Calculated properties

TM gives Rb₂Pb₂AsBi [P3m1] a volume per atom of 38 Å³/atom.

PET-OMat-S (machine-learned potential) gives ZrTiIr4Cu2 [P4/mmm] (1 + 1 superlattice) a B_0 of 219 GPa.

MACE-MPA-0+D3(BJ) (machine-learned potential) gives AuLa₂LiO₂Te₂ [P4̄m2] a heat of formation of -2.2 eV atom⁻¹.

HSE06+BSE gives HfZnO₃ [R3c] an index of refraction at 589 nm (excitons included) of 2.094.

Measurements on MoMnO4 (C2/m) find a volume of 14.23 Å³/atom (diffraction). SevenNet-0 (machine-learned potential) predicts that wolframite-type MoMnO₄ has a volume per atom of 12 Å³/atom.

DFT (r2SCAN) gives Th2CuAgAsPO2 [Pm] (2 + 2 superlattice) a mass density of 9.408 g/cm^3, a mean nearest-neighbour distance of 2.461 angstrom, a cell parameter a of 7.938 angstrom, a lattice parameter b of 3.964 angstrom, a c of 8.676 angstrom and a conventional unit cell angle β of 90.01 degrees.

DFT (r2SCAN) predicts that WRuO₄ [Cmmm] (1/1 superlattice) has a B_0 of 267 GPa.

rMS-RPBEl gives SnAg₅ [Cmmm] an optical reflectivity at a wavelength of 589 nm of 74.41 %, a RI at 589 nm of 1.257, an optical constant k at λ = 589 nm of 3.815, a RI at 193 nm of 1.056 and an optical constant k at λ = 193 nm of 1.480.